{"compound": "chalcopyrite AgGaTe2", "method": "DFT-PBEsol", "cell volume per atom [Å3/atom]": 29.8, "lab value": "volume 29.51 Å³/atom (diffraction)"}